Calculated properties

| Formula | Symmetry | Case | Theory | Remark | Mean atomic volume [Å³ per atom] | observed |
|---|---|---|---|---|---|---|
| BrCl₃I₈ | P1 | -0.75% (100) biaxial strain | rVV10 | - | 38.7 | - |
| Be4CdZn3S8 | P3m1 | - | PET-MAD-S 1.6 (machine-learned potential) | - | 17.6 | - |
| OsPdBi | F-43m | - | PBEsol+SOC | - | 19.9 | - |
| Bi₂O₂Se | I4/mmm | - | WC | - | 18.3 | volume 18.49 Å³/atom (diffraction) |
| rock-salt OSr | Fm-3m | -2.4% strain applied along the [111] axis | r²SCAN | - | 17.0 | unstrained OSr (Fm-3m): volume 17.18 Å³/atom (diffraction) |
| KZn2BO3Br2 | R32 | - | HSE06 | - | 22.9 | - |
| ordered Mg₀.₂Cd₀.₂Hg₀.₆S | R3m | - | PBEsol+D3(BJ) | - | 24.2 | - |
| Ba2Pd3P | Pmm2 | - | r²SCAN | - | 25.3 | - |
| ordered In₀.₈Al₀.₂As₀.₆Sb₀.₄ | R3m | +1.5% (0001) biaxial strain | HSE06 | - | 30.5 | - |
| AlIrRhTa | R3m | - | MACE-MPA-0 (machine-learned potential) | - | 15.0 | - |
| In₂O₆Sr₃ | I4/mmm | - | HSE06 | - | 15.8 | - |
| CsSrIrH6 | F-43m | - | SevenNet-l3i5 (machine-learned potential) | - | 15.6 | - |
| CuZn₆Zr₂ | P6/mmm | - | PET-OMAD-S (machine-learned potential) | - | 15.4 | - |
| Pb2TiSiO6 | P4/mmm | - | r²SCAN | - | 11.3 | - |
| ordered TaZr₀.₇₅Ti₀.₂₅Si | C2/m | - | PET-OMat-S (machine-learned potential) | - | 17.3 | - |
| rock-salt BaO | Fm-3m | +0.8% strain applied along the [001] axis | PBEsol | - | 20.8 | - |
| CoCu₇ | Fm-3m | - | MACE-MPA-0 (machine-learned potential) | not the ground state | 11.9 | - |
| ordered Cs₀.₅K₀.₅S | Imm2 | - | r²SCAN | - | 38.9 | - |
| CoTa₂ | I4/mcm | - | r²SCAN+SOC | - | 15.3 | volume 15.49 Å³/atom (diffraction) |
| ω-Ta | P6/mmm | - | PET-OMat-S (machine-learned potential) | - | 18.7 | Ta (P-421m): volume 18.44 Å³/atom (295 K, diffraction) |
| Al₂AsGa₂N₃ | Cmm2 | - | HSE06 | - | 13.4 | - |
| Ba₂Nb₂O₇ | C2/m | - | HSE06 | - | 20.5 | - |
| Mg2Ge4Te2SSe3 | Cm | - | PBEsol | - | 22.6 | - |
| YFe2SiP | I4mm | - | vdW-DF2 | - | 15.3 | - |